CeVO4 (I41/amd): calculated and measured properties

Band gap. Calculations give 0.00 eV with revPBE, 1.24 eV with r2SCANh, 0.00 eV with DFT-LDA, 3.33 eV with r2SCAN0, 1.81 eV with HSEsol, 2.01 eV with HSE06+D3, 0.00 eV with r2SCAN+rVV10, 2.95 eV with PBE0, 0.00 eV with PBE+U, 0.00 eV with r2SCAN meta-GGA, 2.04 eV with HSE06 hybrid DFT, 0.00 eV with DFT (PBEsol), 0.00 eV with DFT (PBE) and 0.00 eV with rVV10. Experiment gives 1.8 eV (powder, diffuse reflectance).

Lattice constant a. Calculations give 7.399 Å with PBE0, 7.364 Å with MS2, 7.371 Å with DFT (PBE), 7.348 Å with r2SCAN+rVV10, 7.387 Å with r2SCAN meta-GGA, 7.302 Å with vdW-DF3-opt2, 7.265 Å with DFT (PBEsol), 7.188 Å with DFT-LDA, 7.317 Å with rev-vdW-DF2, 7.462 Å with B3LYP, 7.399 Å with HSE06 hybrid DFT, 7.359 Å with r2SCAN+D3, 7.487 Å with BLYP and 7.351 Å with SCAN. Measurements give 7.399 Å (300 K, powder XRD), 7.402 Å (zircon, 300 K, neutron powder diffraction) and 7.383 Å (zircon, powder, XRD).

Volume. Calculations give 13.66 Å³/atom with DFT-LDA, 14.35 Å³/atom with PBE+D3, 14.83 Å³/atom with r2SCAN+U, 14.77 Å³/atom with HSE06 hybrid DFT, 14.82 Å³/atom with rVV10, 14.45 Å³/atom with r2SCAN meta-GGA, 14.36 Å³/atom with optB86b-vdW, 14.06 Å³/atom with DFT (PBEsol), 14.59 Å³/atom with SevenNet-l3i5 (machine-learned potential), 14.59 Å³/atom with MS2, 14.77 Å³/atom with PBE0, 15.11 Å³/atom with revPBE, 14.52 Å³/atom with SCAN and 14.56 Å³/atom with revTPSS. Experiment gives 14.83 Å³/atom (diffraction) and 14.62 Å³/atom (diffraction).